Computed values

[HSE06@PBE] vacancy-ordered double perovskite K₂PtBr₆, +3% isotropic strain within the (001) plane: calculated band gap = 1.8 eV
[r2SCAN] face-centered cubic Ni: elastic constant C12 = 170.5 GPa, elastic constant C44 = 144.7 GPa, largest spin moment on one atom = 0.752 μB, Poisson's ratio (Hill average) = 0.288, longitudinal speed of sound in a polycrystal = 6.197 km/s, transverse speed of sound in a polycrystal = 3.379 km/s [experiment: C12 = 152 GPa (single crystal, 293 K, adiabatic), C44 = 123.5 GPa (10 MHz pulse-echo), ordered moment = 0.62 μB (for Ni, neutron scattering), Poisson's ratio = 0.31 (fcc), longitudinal speed of sound = 6.04 km/s (polycrystal, 295 K), transverse speed of sound = 2.972 km/s (commercially pure)]
[PET-MAD-S 1.6 (machine-learned potential)] PbSc₂Te₄, ultrathin sheet (remark: without LO-TO splitting): highest zone-center phonon frequency = 242 cm⁻¹
[rSCAN] BaAl2TiO6 (space group P4/mmm), on the lattice of BaAl2HfO6: mean electron effective mass = 1.07 electron masses
[PBEsol] LiCa₃MgB₃N₆ (space group R3̄m, rhombohedral): lowest optical phonon at the zone centre (negative if imaginary) = 125.9 cm⁻¹, mean electronic relative permittivity = 4.608, long-wavelength refractive index (mean over directions) = 2.147, birefringence (extraordinary less ordinary index) = -0.037
[PBE] CsBiF6 (space group R-3), -0.5% biaxial strain in the (0001) plane: static dielectric constant = 6
[PET-OMat-S (machine-learned potential)] CdHgO₂ (space group P4/mmm, tetragonal): volume = 14 Å³ per atom [experiment: CdHgO2 (C2/m): volume = 15.04 Å³/atom (diffraction)]
[r2SCAN] α-GeTe (space group R3m, rhombohedral), at a pressure of 1.5 GPa: lowest optical phonon at the zone centre (negative if imaginary) = 98.15 cm⁻¹
[PBEsol] Fe₅Pt₃Ni₂ (space group P4/mmm, tetragonal), uniaxially strained by +0.75% along [100]: lattice constant c = 17.98 Å, density = 12.98 g/cm³, mean distance to the nearest neighbour = 2.550 Å, shortest distance from Ni to its first shell of neighbours = 2.493 Å, longest distance from Ni to its first shell of neighbours = 2.652 Å, mean transverse strain = -0.202 %
[PBE] Ga₂NAs (space group P3m1, trigonal): lattice constant a = 3.629 Å, lattice constant c = 6.099 Å, density = 5.451 g/cm³, mean distance to the nearest neighbour = 2.118 Å, shortest distance from As to its first shell of neighbours = 2.371 Å, longest distance from As to its first shell of neighbours = 2.499 Å
[GLLB-SC] MgCdTe2 (space group R3m), +1.5% biaxial strain in the (0001) plane: mean electron effective mass = 0.14 electron masses
[PBE] hexagonal InGaO₃: hole mass (harmonic mean over directions) = 1.570 m_e